Calculated properties

formula	space group	system	theory	remark	work function φ [eV]	measured
iron boride Fe2B	I4/mcm	(101) slab, d_slab = 6.4 Å	DFT (PBEsol)	-	4.41	Fe2B (I4/mcm): work function 3.3 eV
iridium oxide IrO2	P42/mnm	(100) slab, d_slab = 4.5 Å	DFT (PBE)	-	5.99	-
intermetallic NiCu(11-20) surface	P-6m2	d_slab = 3.7 Å	DFT-LDA	-	4.91	-
zirconium sulfide ZrS	P4/nmm	(001) slab, d_slab = 21.4 Å	DFT-LDA	-	3.60	-
hafnium zirconium carbide HfZrC2	R-3m	(10-10) slab, d_slab = 4.7 Å	DFT (PBE)	-	3.94	-
FeB-type TiSi	Pnma	(010) surface, 3.6 Å film	r2SCAN meta-GGA	doubtful	4.36	-
intermetallic W3Mo(010) surface	Cmmm	d_slab = 8.9 Å	DFT (PBEsol)	-	4.84	-
intermetallic SnCu	-	(10-10) thin film, about 7 Å thick, with aluminum in place of the outermost tin	RPBE	-	4.07	-
eta2-AlCu(100) surface	C2/m	d_slab = 15.9 Å	WC	-	3.87	-
FeH2O2	-	point defect Ga_Fe in a sheet, 1 of 7 replaced	r2SCAN meta-GGA	doubtful: two programs disagree under PBEsol	1.58	-
hafnium zirconium tin selenide HfZrSnSe6	P312	two-dimensional crystal, 2-layer-thick film	PBE+D3(BJ)	doubtful	5.68	-
SrSi2	I41/amd	(110) surface, 7.7 Å film	DFT-LDA	-	3.55	-
scandium vanadium boride ScVB2	P21/m	(010) slab, d_slab = 9.2 Å	DFT (PBE)	-	3.61	-
intermetallic TiTaAl4(010) surface	Amm2	d_slab = 5.9 Å	DFT (PBE)	-	4.01	-
C2Hf3N(001) surface	Immm	d_slab = 19.4 Å	DFT (PBEsol)	-	3.81	-
PtPdTe2Se2	Pm	sheet, 2 layers	r2SCAN+rVV10	doubtful	5.51	-
IPZr	-	point defect Te_I in a sheet, Te doping level: 25%	r2SCAN+rVV10	doubtful	6.63	-
Sc4InN5	C2/m	(100) surface, 13.8 Å film	r2SCAN+D3(BJ)	-	3.30	-
NbWO4	-	(100) film, about 10 Å thick ({110} on the underlying tetragonal axes), with Se for the outermost O	PBEsol+D3(BJ)-ATM+SOC	-	4.52	-
fluorite-type NiSi2(111) surface	-	d_slab = 15.6 Å	DFT (PBEsol)	-	4.62	NiSi2 (Fm-3m): work function 5.03 eV
Fe(111) surface	Fm-3m	d_slab = 5.9 Å	r2SCAN meta-GGA	doubtful	5.26	Fe (bcc, Im-3m): work function 4.81 eV (single crystal, (111) face, photoemission)
lanthanum cobalt germanide LaCo2Ge	R-3m	(11-20) slab, d_slab = 4.0 Å	r2SCAN meta-GGA	-	3.29	-
rocksalt CNb(001) surface	-	d_slab = 4.5 Å	PW91	-	3.38	CNb (Fm-3m): work function 3.8 eV
vanadium molybdenum carbide VMoC	I-4m2	(100) slab, d_slab = 4.2 Å	DFT-LDA	-	4.66	-
intermetallic TiRhCoAl(110) surface	P4mm	d_slab = 8.5 Å	optB88-vdW	-	4.65	-
titanium oxide TiO2	-	(110) thin film, about 10 Å thick, with selenium in place of the outermost oxygen	DFT (PBE)	-	5.46	-
HfSTe	-	two-dimensional crystal	DFT (PBEsol)	doubtful	4.75	-
iron cobalt oxide FeCoO4	-	vanadium on the iron site in a sheet, 1 of 6 replaced	DFT-LDA	doubtful	7.69	-
tantalum sulfide TaS2	R-3m	two-dimensional crystal, 3-layer-thick film	PBE+D3(BJ)	-	5.06	TaS2 (P63/mmc): work function 5.6 eV
3R graphite (C)	-	two-dimensional crystal, number of layers: 1	r2SCAN meta-GGA	doubtful	4.30	C (graphene monolayer, P63/mmc): work function 4.4 eV (monolayer, UPS)
Ni3Te2	P21/m	(010) surface, 7.6 Å film	r2SCAN meta-GGA	-	4.78	-
TaNbN2	P-6m2	(11-20) surface, 7.4 Å film	DFT (PBE)	-	4.05	-